According to r2SCAN, SrAuBi (P-6m2) has an E_form of -0.80 eV/atom.

According to SevenNet-l3i5 (machine-learned potential), IrRu (P-3m1) has an elastic stiffness c44 of 93.48 GPa, a Poisson's ratio from the Hill-averaged bulk and shear moduli of 0.367, a v_L (polycrystal) of 5.232 km s⁻¹, a transverse sound velocity v_t of the polycrystalline aggregate of 2.399 km s⁻¹ and a Debye temperature (elastic) of 332.2 K.

At the HLE17 level, Mg2HgS2Te (Cmc21) (remark: doubtful) shows a m_h* (harmonic average over directions) of 2.673 m_0.

According to r2SCAN, HfAuAg4 (F-43m) has an E_form of 0.08 eV/atom.

At the GW (G0W0@HSE06) level, GeS2 (Fd-3m) shows a calculated lowest direct band-gap energy E_dir of 1.792 eV.

At the B1WC level, MoO3-II (P21/m) (+3% shear strain between [100] and [010]) shows a calculated lowest direct band-gap energy E_dir of 4.097 eV and a median of the optical transition energies of 7.081 eV. Experiment gives MoO3 (orthorhombic alpha-MoO3, Pnma) a smallest direct gap of 3.2 eV (nanostructure, diffuse reflectance spectroscopy).

At the LC-ωPBE level, PbCd3S4 (Pm) (biaxially strained by +1.5% in the (001) plane) shows a calculated bandgap of 6.21 eV.

According to r²SCAN+rVV10, NbMn2Te6 (C2/m) (remark: doubtful: it relaxed to a cell whose proportions differ from the given one's by over 8%) has a min. optical phonon freq. at Γ (imag. as negative) of 44.25 1/cm.

According to r²SCAN+D3(BJ), GaS (R-3m) (+1% biaxial strain in the (10-10) plane) has an atomic volume of 21.8 Å3/atom. Experimentally, unstrained GaS (P63/mmc) has a volume of 21.57 Å³/atom (diffraction).

According to r2SCAN, Ba5N2SeS (Cm) (at the lattice parameters of Sr5N2SeS) has an electron band mass of 0.55 m_0.

At the LDA level, MnPdP (P-62m) (parallel spins) shows a total magnetic moment per atom of 0.80 μB per atom.

According to r²SCAN+rVV10, NbWTi2Te8 (Pmm2) has a calculated bandgap of 0.00 eV.